First-principles data

According to DFT-PBEsol, Ag<sub>3</sub>Au<sub>3</sub>O<sub>4</sub> in R-3m has an atomic volume of 16.0 Å3/atom. According to PET-OMat-S+D3(BJ) (machine-learned potential), ordered In<sub>0.1</sub>Ga<sub>0.3</sub>Al<sub>0.6</sub>As<sub>0.6</sub>Sb<sub>0.4</sub> in C2 has an atomic volume of 25.8 Å3/atom. According to r²SCAN+rVV10, Ge2O3 in R-3 has an atomic volume of 13.2 Å3/atom. According to DFT-r2SCAN, CsCdInP<sub>2</sub> in C2/m has an atomic volume of 31.0 Å3/atom. At the SevenNet-l3i5 (machine-learned potential) level, Pd8NiPt3 in P1 shows an atomic volume of 15.2 Å3/atom. In experiments on PbI2 (P3m1), the volume is 41.84 Å³/atom (diffraction). According to MACE-MPA-0+D3(BJ) (machine-learned potential), 6H-PbI2 in P3m1 has an atomic volume of 42.5 Å3/atom. At the DFT-PBEsol level, Cs<sub>4</sub>H<sub>2</sub>FBr in Pmmm shows an atomic volume of 34.6 Å3/atom. According to SevenNet-0 (machine-learned potential), Bi<sub>3</sub>Se<sub>3</sub>O in P6<sub>3</sub>/m has an atomic volume of 28.6 Å3/atom. According to r²SCAN+D3(BJ), In<sub>4</sub>AlGaTe<sub>2</sub>Se<sub>4</sub> in Cm has an atomic volume of 30.1 Å3/atom. At the SevenNet-0 (machine-learned potential) level, Ti<sub>2</sub>Ag<sub>3</sub> in P4/nmm shows an atomic volume of 17.6 Å3/atom. At the DFT-PBEsol level, CsAgBiCl6 in C2 shows an atomic volume of 35.0 Å3/atom. At the DFT-PBEsol level, LaPrAg<sub>2</sub>O<sub>5</sub> in Cm shows an atomic volume of 14.2 Å3/atom.